According to r²SCAN, the 12 O atoms (those within 4 Å of the defect) at an O vacancy holding one H (charge +1; as H on metal; the missing O was bonded to 3 In and 1 Zn; nearest metals Zn at 1.9 Å, In at 2.2 Å, In at 2.4 Å, In at 2.6 Å and In at 3.5 Å) in a-In–Ga–Zn–O with cation ratio In:Ga:Zn = 2:1:1 (remark: not checked against measurements; a learned potential made the glass; without the cell's charged background, about 0.2 eV higher per unit of positive charge) has an average O 1s XPS binding-energy shift (initial-state approximation, referenced to the same atoms without the defect) of 0.05 eV.

According to B2GP-PLYP-D3(BJ)//ωB97X-D3(BJ), the gas-phase dissociation WO2H(OiPr) → WO2H + OiPr (remark: not checked against measurements) has a bond dissociation energy (BDE) at 0 K of 5.31 eV.

At the r2SCAN-D4/SMD//B3LYP-D4 level, the aqueous oxidation of the Ge-Si bond of Ge(SiH3)2F-SiH3 (a cluster model of SiGe) by peracetic acid (3 further explicit waters, etchant at 1 mol/L, multistep oxidation) (remark: this method missed its lab check) shows a ΔG of the reactant complex vs. separated reactants (25 °C) of 22.9 kJ/mol, a Gibbs free energy of the first transition state (Si-O bond formation and H transfer) relative to the separated reactants at 25 °C of 62.1 kJ/mol, a Gibbs free energy of the intermediate (bond intact) relative to the separated reactants at 25 °C of 57.0 kJ/mol, a Gibbs energy of the second transition state relative to the separated reactants (Ge-O forms, Ge-Si breaks, O-O breaks and H transfer, 25 °C) of 46.4 kJ/mol and a Gibbs free energy of the product complex relative to the separated reactants at 25 °C of -414.1 kJ/mol.

According to transition-state theory on HSE06-D3(BJ)//r2SCAN+rVV10, the reaction Mg (adatom) + In (top layer) → Mg (top layer) + In (adatom) (an adatom's exchange into the top layer) on bare InAs(110) surface (surface supercell of 1.57 nm²) (remark: not checked against measurements) has a log k (base 10, s⁻¹), 400 °C of 5.3, a log k (base 10, s⁻¹), 550 °C of 6.6 and a log k (base 10, s⁻¹), 700 °C of 7.5.

According to rev-vdW-DF2, SiH3 adsorbed on the Mo(110) surface precovered with 8.9 × 10^14 Cl atoms/cm² (A = 1.12 nm²) (remark: the layer rearranges into a higher form than its reference, and a lower one may exist) has a q_ads (Bader) of -0.24 e, an adsorption-induced work function change of -0.06 eV and a wavenumber of the stiffest harmonic adsorbate mode of 2108 1/cm.

At the rev-vdW-DF2//r2SCAN+rVV10 level, the reaction SiMe2(NMe2)2 → C6H17N2Si* + H* (by C-H scission; SiMe2(NMe2)2 = bis(dimethylamino)dimethylsilane) on clean (110) surface of tungsten (supercell area of 1.13 nm²) (remark: r2SCAN+rVV10 missed its lab check on barriers) shows a ΔE‡ (from the adsorbed state) of 0.23 eV and a ΔE_TS (vs. separated reactants) of -1.37 eV.

At the RPBE//rev-vdW-DF2 level, the reaction Ni(CH2CHCH2)Cp(g) + 2 SiH3Cl(g) → NiSi(s) + 8/5 CpH(g) + SiCl2(g) + 16/5 H2(g) (remark: this method missed its lab check, putting depositions too far uphill) shows a ΔE_elec of reaction of 0.12 eV, a reaction Gibbs energy at 200 °C with all gaseous species at partial pressures of 1 bar of -1.68 eV, a reaction Gibbs energy at 300 °C with all gaseous species at partial pressures of 1 bar of -2.01 eV and a reaction Gibbs energy at 400 °C with all gaseous species at partial pressures of 1 bar of -2.34 eV.

When NbCl5 (C2/m) is measured, the volume is 26.79 Å³/atom (diffraction). According to rev-vdW-DF2, monoclinic niobium(V) chloride [C2/m] (remark: has imaginary modes) has an average volume per atom of 26.6 Å3/atom.

At the r²SCAN level, Si substituting for Co at the coincidence interface of B20 CoSi(001) with Ru(0001) (0.96 nm² per antisite atom, 5:15 coincidence of surface unit cells, 11.6° in-plane rotation, strain in Ru of 2.5% and -1.4%) (remark: not checked against measurements; an idealized interface, with no sites tried inside the Ru; the host has moments that may be an artifact; the interface was relaxed in a higher electronic state) shows an E_seg at the most stable segregation site, relative to a substitutional site in bulk CoSi (negative if bound) of -2.72 eV.

At the RPBE-D3//r2SCAN+rVV10 level, CoCp2 adsorbed on amorphous SiO2 with 4.1 Si-CH3 per nm² (coverage 0.69 per nm², intact) (remark: not checked against measurements; one small patch, and a learned potential made the glass) shows an E_ads (negative for stable adsorption) of -0.52 eV.

According to r²SCAN, a free-standing (10-10) slab, 0.35 nm thick, of hexagonal vanadium disilicide [P6_222] (5 atomic planes thick, silicon outermost on each side, initially 0.64 Å from the silicon plane beneath, conduction along [1-210] at 300 K, decomposed by atomic-sphere weights) (remark: magnetic here, unlike the bulk, perhaps spuriously; functionals differ widely on its moments) has a relative contribution of atomic layer 1 from the top (silicon) to the ballistic conductance of 8.6 %, a relative contribution of atomic layer 2 from the top (silicon) to the ballistic conductance of 3.4 %, a relative contribution of atomic layer 3 from the top (vanadium) to the ballistic conductance of 75.2 %, a relative contribution of atomic layer 4 from the top (silicon) to the ballistic conductance of 3.3 % and a relative contribution of atomic layer 5 from the top (silicon) to the ballistic conductance of 9.5 %.

At the r²SCAN level, the vacancy-nitrogen pair (VAl–NO) in α-aluminum(III) oxide (charge +4, C1 symmetry, local vibrational mode: the 3rd highest of 3, mainly a stretch of O-N) shows a fraction of the mode's kinetic energy on one O atom 1.33 Å from the defect N atom of 0.35, a fraction of the mode's kinetic energy on one O atom 1.20 Å from the defect N atom of 0.22, a fraction of the mode's kinetic energy on one O atom 1.28 Å from the defect N atom of 0.22 and a fraction of the mode's kinetic energy localized on the defect's N atom of 0.15.

According to PBEsol ΔSCF on r2SCAN+rVV10 geometries, a Si atom (in C3H9Si; bonded to 3 C, and to O of the surface) of the adsorbed product of the step O-H* + SiMe3(NMe2) → O-SiMe3* + HNMe2 on hydroxylated monoclinic HfO2(001), with 7.6 bridging OH per nm² (coverage 0.95 per nm²) (remark: its lab check passed, but had no case like this; the product may have lower forms) has a Si 2p3/2 binding energy (referenced to the vacuum level of the adsorbate-free surface, calibrated to one measured line) of 105.52 eV.

At the r2SCAN-D4//ωB97X-D3(BJ) level, gaseous IrO(OH)2 (name: dihydroxooxoiridium) (remark: not checked against measurements; a ground state's spin is unsure) shows an adiabatic electron affinity (AEA) of 1.52 eV and a first VDE of the corresponding monoanion of 2.66 eV.

At the rev-vdW-DF2 level, the band of the Si-H stretch of SiH2 bonded to two Si (2 modes per cell) at the reacting site before the step Si2H5* → SiH* + SiH4(g) (at two bonded surface atoms (Si-Si2H5 and Si-H)) on H/Si(110) (H-capped everywhere but the reacting site) (simulation cell of 1.3 nm²) shows a mean harmonic wavenumber weighted by IR intensity of 2120 1/cm.

According to binary-encounter-Bethe (BEB) theory on Hartree-Fock orbitals with an ωB97M-V threshold, gaseous Ta(SH) (name: (sulfanyl)tantalum) (remark: not checked against measurements; Hartree-Fock's electronic state may differ from DFT's; a ground state's spin is unsure) has a peak total electron-impact ionisation cross-section of 10.0 Å² and an electron energy at the peak of the ionisation cross section of 56 eV.

According to ωB97M-V//ωB97X-D3(BJ), an intermediate in the gas-phase formation of MoCl3I and AlClI2 from MoCl4 and AlI3 via ligand exchange (multiplicity = 3, bonds present: both old and new) (remark: not checked against measurements) has a ΔH(298 K) relative to separated reactants of -82.0 kJ/mol.

According to r2SCAN+rVV10, the reaction NH2* → NH* + H* (decomposition of an adsorbed fragment; the group's H moves to a surface C atom that is bonded to its site) at two bonded surface atoms (Si-NH2 and bare C) on otherwise H-covered 4H-SiC(11-20) (1.07 nm² cell) (remark: this method missed its lab check on barriers) has an activation barrier of 2.23 eV and an activation energy for the back reaction of 1.82 eV.

At the LAK on r2SCAN geometries level, a Zn atom (bonded to 4 O; 2.50 Å from the defect) at interstitial H (charge +1; as a hydroxyl; nearest metals Zn at 2.5 Å, In at 2.6 Å, Zn at 2.6 Å, Zn at 2.6 Å and Zn at 2.6 Å) in amorphous indium-zinc oxide (1:3 In:Zn) (remark: such values missed their lab check; a learned potential made the glass) shows a ⁶⁷Zn quadrupolar coupling constant C_Q of -22.9 MHz.

According to HSE06 (relaxed in HSE06), N-doped amorphous In-Ga-O (one N_O, In:Ga = 1:2) (original O-site coordination: 1 Ga + 2 In at 1.82, 2.10 and 2.21 Å, respectively) (remark: a learned potential made the glass; not checked against measurements, and a related check on crystals missed; one site in one model) has an effective U parameter (correlation energy) of 0.66 eV.

At the rev-vdW-DF2//r2SCAN+rVV10 level, SiMe3(NEt2) adsorbed on amorphous Si3N4 with 4.3 NH2 and 4.3 NH per nm² (associative (non-dissociative) adsorption at 0.86 nm⁻²) (remark: not checked against measurements; one small patch, and a learned potential made the glass; the surface is metastable, as it has a lower form) shows an E_ads (negative for stable adsorption) of -0.71 eV.

According to r²SCAN, the coherent interface of W(001) with TiN(001) (coincidence-site match of 1:1 surface cells, θ = 0°, TiN strain 5.9%, 5.9%) (remark: an idealized interface; the partner is strained, as a thick film wouldn't be; a lower structure may exist) has a nearest-neighbor W-N distance across the interface of 2.02 Å and a nearest-neighbor W-Ti distance across the interface of 2.93 Å.

At the PBEsol ΔSCF on r2SCAN+rVV10 geometries level, a C atom (bonded to 3 H and C) of intact adsorbed EtCOOH on pristine NiAl (110) facet (adsorption density 1.08 nm⁻²) (remark: its lab check passed, but had no case like this; the hole is probably overscreened in this small cell; a charge-transfer final state, so the main line may lie higher) shows a C 1s BE (vs. E_F, one-point calibration to experiment) of 286.05 eV.

At the r2SCAN+rVV10 level, the reaction Ru(EtCp)2 → C14H17Ru* + H* (by C-H scission; Ru(EtCp)2 = bis(ethylcyclopentadienyl)ruthenium) at a full inhibitor layer of trichloro(propyl)silane (bound by Si(nPr)Cl3 → SiC3H7Cl2* + Cl*; 2.0 per nm²) on clean (111) surface of copper (supercell area of 1.48 nm²) (remark: an unconfirmed saddle; the inhibitors move aside, over an unknown barrier) shows a q_B(reacting Cu, TS) from Bader charge analysis of 0.17 e, a q_B(reacting C, TS) from Bader charge analysis of -0.17 e and a q_B(reacting H, TS) from Bader charge analysis of -0.14 e.